Calculated properties

CuAu-ordered GaAs₀.₅Sb₀.₅ (P4̄m2), (001)-plane biaxial strain: +1%
functional: PBE+D3(BJ)
calculated energy band gap: 0.00 eV
measured: unstrained GaAs0.5Sb0.5 (alloy, F-43m): band gap 0.81 eV

Ta2Nb3N5 (P-6m2), +2.4% biaxial strain in the (0001) plane
functional: GGA-PBE
calculated energy band gap: 0.00 eV

Rb₅AgSe₃ (P6̄2m)
functional: HSE06@PBE
calculated energy band gap: 1.67 eV

Ta₃Ge₄Si₂ (C2), +1.5% shear deformation between [010] and [001]
functional: r²SCAN
calculated energy band gap: 0.00 eV

rhombohedral lanthanum manganite, NM calculation
functional: HSE
calculated energy band gap: 0.52 eV
measured: LaMnO3 (orthorhombic perovskite, Pnma): band gap 1.3 eV

ordered Al₀.₂₅In₀.₇₅P (P4̄3m), under uniaxial strain of +2% in the [110] direction, other dimensions fixed
functional: GGA-PBEsol
calculated energy band gap: 1.02 eV
measured: Al0.25In0.75P (alloy, P63mc): band gap 2.05 eV (nanostructure, 300 K, cathodoluminescence)

ordered Ge₀.₅Si₀.₅O₂ (Cmmm), (001)-plane biaxial strain: +2%
functional: GW (G₀W₀@PBEsol)
calculated energy band gap: 5.27 eV

CsLiPb₂Br₆ (P4/mmm)
functional: HSE06@PBE
calculated energy band gap: 2.17 eV

zinc-blende silver iodide
functional: GW (G₀W₀@PBE)
calculated energy band gap: 2.33 eV
measured: band gap 2.8 eV (zincblende)

AgInSeS (I212121)
functional: r²SCAN
calculated energy band gap: 0.62 eV

normal spinel magnesium orthostannate (Fd3̄m)
functional: PBE0
calculated energy band gap: 4.24 eV

Sr₅Sb₃O₁₂ (P1̄), uniaxial [010] strain of +0.8%
functional: GGA-PBE
calculated energy band gap: 0.00 eV

Ge3Si3N8 (Pm), +0.75% biaxial strain in the (001) plane
functional: revPBE
calculated energy band gap: 3.35 eV

Sc₂Ge₂S₅ (P3̄m1)
functional: r²SCAN
calculated energy band gap: 1.10 eV

In₂GeSiO₇ (Cm), uniaxial [010] strain of -2%
functional: HSE06@PBE
calculated energy band gap: 4.25 eV

SnSSe (P2₁/m), (100)-plane biaxial strain: +0.8%
functional: B3PW91
calculated energy band gap: 1.71 eV
measured: SnSSe (alloy, P-3m1): band gap 1.59 eV (nanostructure, diffuse reflectance)

bismuth phosphide (R3m)
functional: LDA (VWN)
calculated energy band gap: 0.00 eV

PbSiC₂ (P4̄m2)
functional: GGA-PBEsol
calculated energy band gap: 0.88 eV

Te2MoS9 (Cmmm)
functional: HSE
calculated energy band gap: 0.00 eV

FeNiSi2 (P21), +3% uniaxial strain along [100], other dimensions held
functional: GGA-PBE
calculated energy band gap: 0.00 eV

Sn2GeSiO8 (I-4)
functional: GGA-PBEsol
calculated energy band gap: 1.59 eV

SnO2, sheet
functional: HSE06@PBE
calculated energy band gap: 4.09 eV

ordered Ga₀.₇₅Al₀.₂₅N (Pm)
functional: GGA-PBE
calculated energy band gap: 2.42 eV
measured: Ga0.75Al0.25N (alloy, amorphous): optical gap 4.1 eV (film, from transmission cutoff near 300 nm, UV-visible transmission)

InAl₄As₄Sb (Imm2), uniaxial [100] strain of +1.2%
functional: DFT-LDA
calculated energy band gap: 0.81 eV